How well do first-principles methods describe SrGa2O4 (P21/c)?

Volume: calculated: B3LYP 14.89 Å³/atom; r²SCAN 14.35 Å³/atom; revPBE+D3 14.57 Å³/atom; PBE0 14.46 Å³/atom; LDA 13.7 Å³/atom; r²SCAN+rVV10 14.15 Å³/atom; HSE06+D3 14.01 Å³/atom; HSEsol 14.03 Å³/atom; RPBE 15.49 Å³/atom; r²SCAN0 14.16 Å³/atom; GGA-PBEsol 14.24 Å³/atom; HSE 14.47 Å³/atom; GGA-PBE 14.9 Å³/atom; r²SCANh 14.27 Å³/atom | lab: 14.42 Å³/atom (diffraction)
Static dielectric constant: calculated: r²SCAN+rVV10 9.64; GGA-PBEsol 10.7; revPBE 11.8; BLYP 11.4; revPBE+D3 10.6; r²SCANh 9.6; r²SCAN+D4 9.72; r²SCAN0 9.34; PBE0 10.1; HSE 10.1; PBE+D3 10.6; r²SCAN 9.88; LDA 10.2; GGA-PBE 11.2 | lab: 9.2 (ceramic, microwave frequency, sintered at 1275 C)